Co2NiCu2 in C2/m was studied in EAM (force field) (remark: without LO-TO splitting), where its highest Γ-point phonon frequency equals 294 1/cm.
BaBiO$_{6}$P in P312 was studied in SevenNet-0 (machine-learned potential), where its ΔE$_{f}$ equals -1.77 eV atom⁻¹.
Y2SnTe4 in Cm (at 1.5 GPa) was studied in r²SCAN, where its effective mass of electrons equals 0.36 m_e.
Within GGA-PBEsol, corundum-type Mg$_{4}$Nb$_{2}$O$_{9}$ is found to have an atomic volume of 10.8 A^3/atom. When Mg4Nb2O9 (P-3c1) is measured, the volume is 10.79 Å³/atom (diffraction).
orthorhombic Sr2HgAsSb in Cmc21 (+1% biaxial strain in the (001) plane, other dimensions held) was studied in GGA-PBEsol, where its strain energy equals 1.675 meV atom⁻¹ and its average in-plane stress (tensile positive) equals 1.010 GPa.
Within SevenNet-l3i5 (machine-learned potential), TiCrFe2Ir2Al2 in P-4m2 (remark: not the ground state) is found to have a bulk modulus B$_{0}$ of 218 GPa.
F$_{2}$O in Pnma (under 8 GPa pressure) was studied in rev-vdW-DF2, where its effective mass of electrons equals 1.55 m_e.
Fe$_{3}$Pb$_{2}$ in R$\bar{3}$m was studied in MS0 (remark: doubtful: it includes the strain energy of another functional's geometry), where its ΔE$_{f}$ equals 0.20 eV atom⁻¹.
Within SG4, chalcopyrite-type P$_{2}$SnZn (+1% equibiaxial strain in (110)) is found to have an atomic volume of 22.5 A^3/atom.
Within N12, PbSe in R3m is found to have an elastic stiffness constant C$_{11}$ of 46.11 GPa, an elastic stiffness constant C$_{12}$ of 48.25 GPa, an elastic stiffness constant C$_{13}$ of 6.53 GPa, an elastic stiffness constant C$_{33}$ of 30.38 GPa and an elastic stiffness constant C$_{44}$ of 9.48 GPa.
Within GGA-PBEsol, B$_{4}$V$_{3}$ in Immm is found to have a density of electronic states g(E) within roughly 0.2 eV on either side of the Fermi level of 0.405 states/eV per atom.
AgIn$_{3}$NiRh in Amm2 (+1% equibiaxial strain in (001)) was studied in SevenNet-0 (machine-learned potential), where its atomic volume equals 17.7 A^3/atom.
NaS$_{2}$Ti in P$\bar{3}$m1 was studied in revTPSS, where its density of electronic states g(E) within roughly 0.2 eV on either side of the Fermi level equals 0.592 states/eV per atom and its Fermi velocity averaged over the Fermi surface equals 3.200 10⁵ m/s.
Within MACE-MPA-0 (machine-learned potential), Ba$_{4}$O$_{10}$Zr$_{3}$ in I4/mmm is found to have an atomic volume of 16.3 A^3/atom.
Within GGA-PBEsol, sphalerite-type CdSe is found to have an atomic volume of 28.2 A^3/atom. As measured, CdSe (P63mc) has a volume of 28.05 Å³/atom (diffraction).
Within MS-B86bl, FeHf$_{3}$Rh$_{2}$ in P4/mmm is found to have a calculated E$_{gap}$ of 0.00 eV.